Computed values

compound & space group & case & method & remark & result & experiment \\
\hline
Cd2 Mg2 Se3 Te1 & Pm & - & SG4 & - & polycrystalline transverse sound velocity 1.682 km/s; Debye temperature (elastic) 184.6 K & - \\
Gd2Ru3Pt & R-3m & - & SevenNet-0 (machine-learned potential) & without LO-TO splitting & ω_max(Γ) 253 1/cm & - \\
sodium indium zirconium fluoride NaInZrF6 & P312 & fixed NaInTiF6 cell & DFT (r2SCAN) & - & computed E_g^dir 4.425 eV & - \\
Ba1 Bi1 Ca1 O6 P1 & R3 & - & SOGGA11 & doubtful & average electron effective mass 0.53 m0 & - \\
Cd1 Hg2 S2 Te2 Zn1 & Cm & - & DFT (PBEsol) & - & polycrystalline transverse sound velocity 1.588 km/s; Debye temperature (elastic) 175.5 K & - \\
BaYNO & P4/mmm & - & DFT (PBEsol) & - & polycrystalline shear modulus in the Voigt-Reuss-Hill approximation 65.97 GPa; Young's modulus (Voigt–Reuss–Hill average) 165.0 GPa; elastic tensor component C11 228.0 GPa; elastic tensor component C12 90.04 GPa; elastic tensor component C13 55.92 GPa; elastic tensor component C33 157.7 GPa & - \\
wurtzite ZnSe & P63mc & +3% uniaxial strain along [1-100] & DFT (PBEsol) & - & cell volume per atom 23 A^3/atom & unstrained ZnSe (P63mc): volume 22.39 Å³/atom (diffraction) \\
intermetallic ScCuPb & F-43m & fixed ScAuPb cell & DFT (LDA) & - & average DOS within approximately ±0.2 eV of the Fermi level 0.191 states/eV per atom; mean Fermi speed 3.815 10⁵ m/s & - \\